Calculated properties

Task: estimate the HSE06 hybrid DFT result for AuRh (I4_1/amd).
Answer: volume 15.7 Å³ per atom

Task: estimate the MACE-MPA-0 (machine-learned potential) result for AgPdNb4 (Cmmm).
Answer: volume 17.4 Å³ per atom

Q: What does HSE06 hybrid DFT give for Cu3GaY2O6 (C2/m)?
A: The volume is 13.8 Å³ per atom.

Q: What does rMS-RPBEl give for Y3Ag3ZrTe8 (R-3m)?
A: The volume is 30.8 Å³ per atom.

Q: What does r2SCAN meta-GGA give for ZnInZr2 (P4/mmm)?
A: The volume is 20.1 Å³ per atom.

Task: estimate the r2SCAN meta-GGA result for BaCaTe2 (P4/mmm).
Answer: volume 38.9 Å³ per atom

Q: What does r2SCAN meta-GGA give for full-Heusler SnPd2Sc (+1% [001] uniaxial strain)?
A: The volume is 17.5 Å³ per atom.
Measurements on unstrained SnPd2Sc (Fm-3m) find a volume of 17.19 Å³/atom (diffraction).

Task: estimate the DFT (PBEsol) result for τ-MnAl (P4/mmm) (-1.6% biaxial strain in the (110) plane).
Answer: volume 12.5 Å³ per atom

Task: estimate the HSE06+D3 result for HgB2C8N8 (P-3m1) (-1.5% (0001) biaxial strain).
Answer: volume 16.4 Å³ per atom

Q: What does DFT (PBEsol) give for Ag3Ni2Rh (P4/mmm)?
A: The volume is 14.0 Å³ per atom.

Task: estimate the DFT (PBEsol) result for InN (P63/mmc).
Answer: volume 12.9 Å³ per atom
Measurements on InN (P63mc) find a volume of 15.39 Å³/atom (diffraction).

Q: What does HSE06 hybrid DFT give for AlInSe3 (Cc)?
A: The volume is 28.0 Å³ per atom.

Task: estimate the HSE12 result for InCuNi2 (I4/mmm).
Answer: volume 13.0 Å³ per atom

Task: estimate the r2SCAN meta-GGA result for InRb2SbI6 (R3) (pressurized to 1 GPa).
Answer: volume 44.0 Å³ per atom

Q: What does r2SCAN meta-GGA give for hexagonal close-packed Ru (-2% [1-100] uniaxial strain)?
A: The volume is 13.3 Å³ per atom.
In the lab, unstrained Ru (P63/mmc) shows a volume of 13.57 Å³/atom (diffraction).

Task: estimate the OFR2 result for beta-Ge3N4 (P6_3/m).
Answer: volume 12.4 Å³ per atom